First-principles data

According to GW (G₀W₀@r²SCAN), Pb$_{3}$MgS$_{4}$ (space group Cmmm, No. 65) has a calculated smallest direct gap of 0.987 eV and a median energy of the optical transitions of 4.173 eV. At the PET-OMAD-S (machine-learned potential) level, In$_{2}$GaAlP$_{4}$ (space group R3m, No. 160) (+1.6% (0001) biaxial strain) shows an energy relative to the unstrained cell of 5.222 meV/atom and a mean in-plane stress, positive in tension of 2.243 GPa. At the PET-OMat-S (machine-learned potential) level, MgZn$_{6}$Te$_{7}$ (space group R3m, No. 160) shows a bulk modulus of 39 GPa. According to revTPSS, Hf$_{4}$BN$_{3}$ (space group Pm-3m, No. 221) has a volume of 12 Å³/atom. At the PET-OMat-S (machine-learned potential) level, Hf$_{3}$Zr$_{2}$CrN$_{6}$ (space group P2/m, No. 10) (+2% [100] uniaxial strain) shows an energy relative to the unstrained cell of 3.850 meV/atom and a uniaxial stress, positive in tension of 5.542 GPa. According to rVV10, Pd$_{3}$Sb$_{2}$S$_{8}$ (space group P-3m1, No. 164) (lattice fixed to that of Pd$_{3}$V$_{2}$S$_{8}$) has a calculated band gap of 0.0 eV. According to r²SCAN+D3(BJ), ZrSnS$_{4}$ (space group C2/m, No. 12) has a density of 4.058 g/cm³, a mean distance to the nearest neighbour of 2.555 Å, a lattice constant a of 13.33 Å, a lattice constant b of 3.654 Å, a lattice constant c of 6.410 Å and a β of the conventional cell of 117.5 °. According to r²SCAN, InGa3P2Sb2 (space group Cmm2) has a lattice constant a of 8.309 Å, a lattice constant b of 8.362 Å, a lattice constant c of 5.921 Å, a density of 5.082 g/cm³, a mean distance to the nearest neighbour of 2.497 Å and a shortest distance from Sb to its first shell of neighbours of 2.614 Å. According to MACE-MPA-0 (machine-learned potential), UGa$_{3}$ (space group Pm-3m, No. 221) has a volume of 20 Å³/atom. Experiment gives UGa3 (Pm-3m) a volume of 19.16 Å³/atom (diffraction). At the RPA@r²SCAN level, Mo$_{4}$C$_{3}$ (space group R-3m, No. 166) shows a formation energy of 0.0 eV/atom. According to EAM (force field), Co$_{5}$AlCu (space group I4mm, No. 107) (remark: doubtful: it relaxed to a cell whose proportions differ from the given one's by over 8%) has a volume of 12 Å³/atom. At the GGA-PBEsol level, LiNa$_{2}$F$_{4}$ (space group Fd-3m, No. 227) shows a volume of 13 Å³/atom.